crystal, space group, system, theory, remark, result, observed
Ti4HgPbC2, P-6m2, -1% biaxial strain in the (11-20) plane, DFT-PBEsol, -, density of electronic states g(E) within roughly 0.2 eV on either side of the Fermi level 0.406 states/eV per atom; strain-induced change in total energy 2.782 meV/atom; average in-plane stress (tensile positive) -3.081 GPa, -
ordered Hf0.5Ti0.5O2, "Pmmn, No. 59", at 10 GPa, DFT-PBE, doubtful, hole effective mass (harmonic mean over directions) 1.108 m0, -
Mg2GeSiN4, Pc, +0.8% uniaxial strain along [100], DFT-PBEsol, -, unit cell dimension a 5.125 Å; lattice constant b 6.534 Å; length of lattice vector c 5.375 Å; D_calc 3.789 g cm⁻³; average nearest-neighbor distance 1.861 Å; shortest N–neighbor distance in the first coordination shell 1.751 Å, -
BaCo2AsPO8, "R3, No. 146", -, PET-OMat-S (machine-learned potential), -, volume per atom 13.2 Å³ per atom, -
ScHfCo2, "Pm-3m, No. 221", -, DFT-PBEsol, doubtful: it includes the strain energy of another functional's geometry, energy relative to the Fm-3m ordering -3.906 meV/atom, -
LaBiAl2O6, "P4/mmm, No. 123", -, LAK, -, calculated band gap 3.57 eV, -
ordered W0.5Mo0.5S2, "P-6m2, No. 187", +1% biaxial strain in the (0001) plane, PBE+D3(BJ), -, strain-induced change in total energy 2.851 meV/atom; average in-plane stress (tensile positive) 2.817 GPa, -
B20 NiSi, "P213, No. 198", -, rSCAN, -, calculated band gap 0.00 eV, "NiSi (Pnma): band gap 0 eV (a metal, no gap)"
In2GaAl3N6, "P31m, No. 157", -, DFT-PBE, -, hole effective mass (harmonic mean over directions) 0.476 m0, -
L12 Ag3Au, -, on the lattice of Ag3In, DFT-PBEsol, -, average nearest-neighbor distance 2.927 Å; Au-site bond length averaged over the 12 nearest neighbours 2.927 Å, -
Ga5AlAs6, P3m1, +0.8% uniaxial strain along [1-100], DFT-PBE, doubtful: the gap is so narrow that the bands may be inverted, conduction-band effective mass 0.02 m0, -
TlGa3AlP5, "R3m, No. 160", -, BLYP+D3(BJ), -, volume per atom 21.9 Å³ per atom, -
YSc2In2N5, "Immm, No. 71", +1% biaxial strain in the (100) plane, DFT-PBEsol, -, volume per atom 12.6 Å³ per atom, -
ordered Hf0.5Zr0.5O2, "P-4m2, No. 115", at 8 GPa, DFT-PBEsol, -, unit cell dimension a 3.534 Å; length of lattice vector c 5.065 Å; D_calc 8.760 g cm⁻³; average nearest-neighbor distance 2.065 Å; shortest O–neighbor distance in the first coordination shell 2.060 Å; longest O–neighbour distance in the first coordination sphere 2.071 Å, -
B2 MgAu, -, +1.5% biaxial strain in the (111) plane, DFT-PBE, -, volume per atom 18.4 Å³ per atom, unstrained MgAu (Pm-3m): volume 17.48 Å³/atom (diffraction)
TaSnS4, "P-6m2, No. 187", -, LAK, doubtful: it includes the strain energy of another functional's geometry, E_f -0.63 eV/atom, -
ordered InGa0.5Al0.5O3, "R3, No. 146", -1.2% biaxial strain in the (0001) plane, DFT-PBEsol, doubtful, hole effective mass (harmonic mean over directions) 1.797 m0, -
antifluorite Mg2Pb, -, -, DFT (r2SCAN), -, volume per atom 26.5 Å³ per atom, volume 26.62 Å³/atom (diffraction)
PbAl2HfO6, "R32, No. 155", -, DFT (r2SCAN), -, conduction-band effective mass 0.93 m0, -
CdHgTe2, P3m1, +2% biaxial strain in the (0001) plane, Stillinger-Weber (force field), -, minimum optical phonon frequency ω_min at the Γ point (imaginary modes negative) 45.09 1/cm, -
CoAg, "Pm-3m, No. 221", -, SevenNet-l3i5 (machine-learned potential), without LO-TO splitting, ω_max(Γ) 216 1/cm, -
ordered TaReS3.5Se0.5, "P3m1, No. 156", -, DFT (LDA), -, magnetization M 0.00 Bohr magnetons per atom, -
TaSi2C3, "P3m1, No. 156", -, PET-MAD-S 1.6 (machine-learned potential), -, elastic modulus C44 88.34 GPa; Poisson's ratio ν_H in the Hill approximation 0.253; longitudinal wave velocity of the polycrystalline aggregate 7.579 km/s; transverse elastic wave velocity in the polycrystal 4.360 km/s; Debye temperature (elastic) 636.8 K, -
AgI, "Fm-3m, No. 225", +1.6% biaxial strain in the (001) plane, PBE+D3, -, strain-induced change in total energy 3.188 meV/atom; average in-plane stress (tensile positive) 1.054 GPa, -